Simulation summary

| crystal | symmetry | system | theory | result | experiment |
|---|---|---|---|---|---|
| RhAs2 | P21/c | - | GW (G0W0 from r2SCAN) | theoretical lowest direct bandgap 0.67 eV; theoretical band gap with SOC 0.52 eV; theoretical direct band gap with SOC 0.67 eV | optical gap = 1.15 eV (powder, 298 K, diffuse reflectance), optical gap = 1.15 eV (300 K, direct) |
| Ag2GeS3 | Cc | - | GW (G0W0 from r2SCAN) | theoretical lowest direct bandgap 1.75 eV; theoretical band gap with SOC 1.74 eV; theoretical direct band gap with SOC 1.74 eV | Ag2GeS3 (Cmc21): smallest direct gap = 2.13 eV (powder, UV-vis diffuse reflectance), band gap = 1.98 eV (optical absorption edge) |
| Cl6Fe | P-1, triclinic | - | r2SCAN+U+rVV10 | theoretical lowest direct bandgap 0.44 eV | - |
| Ag2CuPTe4 | I-4 | - | GW (G0W0 from HSE06) | theoretical lowest direct bandgap 0.71 eV | - |
| CaO8Sb2V | Cmmm, orthorhombic | - | HSE | theoretical lowest direct bandgap 2.34 eV; theoretical band gap with SOC 2.18 eV | - |
| CeHf3O8 | P1, triclinic | - | GW (G0W0 from r2SCAN) | theoretical lowest direct bandgap 3.83 eV; Z_VBM 0.75; quasiparticle weight at the conduction band minimum 0.59; theoretical band gap with SOC 3.68 eV; theoretical direct band gap with SOC 3.70 eV | - |
| CrS3V | P2_1/m, monoclinic | - | HSE | theoretical lowest direct bandgap 1.40 eV | - |
| BrCe2LaO4 | P2/m, monoclinic | - | HSE | theoretical lowest direct bandgap 2.04 eV | - |
| AgMgInSe3 | Cm | - | GW (G0W0 from r2SCAN) | theoretical lowest direct bandgap 1.61 eV; theoretical band gap with SOC 1.58 eV; theoretical direct band gap with SOC 1.60 eV | - |
| Ba2CoO6Sb | C2/m, monoclinic | - | r2SCAN+U | theoretical lowest direct bandgap 1.36 eV; theoretical band gap with SOC 1.35 eV | - |
| CuLaP2Zn | P3m1, trigonal | - | GW (G0W0 from HSE06) | theoretical lowest direct bandgap 1.38 eV; theoretical band gap with SOC 0.58 eV; theoretical direct band gap with SOC 1.37 eV | - |
| seligmannite (AsCuPbS3) | - | r²SCAN-relaxed geometry | G0W0 from HSE06 | theoretical lowest direct bandgap 1.98 eV | band gap = 1.31 eV (orthorhombic) |
| β-BaCu2S2 | - | - | GW (G0W0 from r2SCAN) | theoretical lowest direct bandgap 1.59 eV; theoretical band gap with SOC 1.59 eV; theoretical direct band gap with SOC 1.59 eV | BaCu2S2 (α, Pnma): band gap = 2.3 eV |
| CuAuAl2O4 | P-6m2 | - | GW (G0W0 from r2SCAN) | theoretical lowest direct bandgap 3.22 eV; Z_VBM 0.74; quasiparticle weight at the conduction band minimum 0.75; theoretical band gap with SOC 2.30 eV; theoretical direct band gap with SOC 2.91 eV | - |
| Br5CuKV | C2/c, monoclinic | - | HSE | theoretical lowest direct bandgap 1.54 eV | - |
| B4LaO12Y3 | R32, rhombohedral | - | GW (G0W0 from r2SCAN) | theoretical lowest direct bandgap 7.43 eV; theoretical band gap with SOC 7.36 eV; theoretical direct band gap with SOC 7.36 eV | - |
| Ba2BrCuO2 | R-3m, rhombohedral | - | GW (G0W0 from r2SCAN) | theoretical lowest direct bandgap 4.26 eV; theoretical band gap with SOC 4.25 eV; theoretical direct band gap with SOC 4.25 eV | - |
| BaBiF6 | P42/mcm | - | HSE | theoretical lowest direct bandgap 1.53 eV; theoretical band gap with SOC 1.53 eV | - |
| CeCoF6 | R-3m, rhombohedral | - | HSE | theoretical lowest direct bandgap 2.07 eV | - |
| Ag5SbS4 | Cmc21 | on the r2SCAN structure | G0W0 from r2SCAN, plus r2SCAN's shift by spin-orbit coupling | theoretical lowest direct bandgap 1.59 eV | band gap = 1.62 eV (stephanite, powder, diffuse reflectance spectroscopy) |
| Ba3O2Cl | C2/m | - | HSE | theoretical lowest direct bandgap 0.81 eV | - |
| AlCu2InSSe3 | P1, triclinic | - | GW (G0W0 from r2SCAN) | theoretical lowest direct bandgap 1.61 eV; theoretical band gap with SOC 1.59 eV; theoretical direct band gap with SOC 1.59 eV | - |
| AuCoS2 | R-3m, rhombohedral | - | GW (G0W0 from r2SCAN) | theoretical lowest direct bandgap 1.58 eV; Z_VBM 0.76; quasiparticle weight at the conduction band minimum 0.71; theoretical band gap with SOC 0.88 eV; theoretical direct band gap with SOC 1.58 eV | - |
| Ag2WO4 (disilver tungstate) | Pnn2, orthorhombic | r²SCAN-relaxed geometry | G0W0 from HSE06 | theoretical lowest direct bandgap 3.75 eV | optical gap = 3.22 eV (at an unstated temperature, on a commercial sample) |